- Pt2EuSe3 (space group P4_12_12, #92): PBE+U atomic volume 27 Å^3/atom
- WZrN2 (space group P-3m1, #164): PBE heat of formation -0.8 eV/atom
- Pd6Ge2Si (space group P-6, #174), +1.5% isotropic strain within the (0001) plane: revPBE theoretical E_gap 0.0 eV
- ZrPbO2Se (space group P4/mmm, #123): PBE (remark: without LO-TO splitting) highest phonon wavenumber at q = 0 (without LO–TO splitting) 355 cm⁻¹
- rock-salt lead monoselenide (space group Fm-3m, #225): r²SCAN bulk modulus 52 GPa; vs experiment: bulk modulus = 47.9 GPa (rock salt, 298 K, high-pressure neutron powder diffraction)
- MoCrO6 (space group P4/n, #85): revPBE (remark: doubtful: it includes the strain energy of another functional's geometry) heat of formation -1.6 eV/atom
- CaCuOSe (space group Pmmm): SevenNet-l3i5 (machine-learned potential) lowest ω_opt(Γ) (< 0 if imaginary) -162.1 cm⁻¹
- Ni2FeO3 (space group P-3m1, #164), +0.8% isotropic strain within the (10-10) plane: vdW-DF-C09 (remark: not the ground state) atomic volume 9 Å^3/atom
- Pt2TaTe6 (space group C2/m, #12): r²SCAN+rVV10 average DOS within approximately ±0.2 eV of the Fermi level 0.450 states/eV per atom
- SnCu6Sb (space group Pmm2, #25): LDA theoretical E_gap 0.0 eV
- Ga7NSb6 (space group R3m, #160): PBE atomic volume 27 Å^3/atom
- Sn2CuAu (space group P-6m2, #187), under uniaxial strain of -3% in the [1-100] direction, other dimensions fixed: PBE theoretical E_gap 0.0 eV
- Ni3Fe (space group R-3m), -1.5% biaxial strain in the (0001) plane: PBEsol magnetization M 1.0 Bohr magnetons per atom; vs experiment: unstrained Ni3Fe (Cu3Au type, Pm-3m): saturation moment per atom = 1.2 μB (ordered, approximate)
- antifluorite dilithium selenide: PBEsol lowest ω_opt(Γ) (< 0 if imaginary) 288.1 cm⁻¹, orientationally averaged electronic relative permittivity ε_r,∞ 4.428, long-wavelength index of refraction (isotropic average) 2.104, optical anisotropy Δn (n_e − n_o) 0.000
- plumbous oxide, freestanding sheet: PBE (remark: without LO-TO splitting) highest phonon wavenumber at q = 0 (without LO–TO splitting) 461 cm⁻¹
- Mg2STe (space group P3m1), -1% biaxial strain in the (11-20) plane: PBE strain energy 1.106 meV/atom, average in-plane stress (σ_xx + σ_yy)/2 (tensile > 0) -0.585 GPa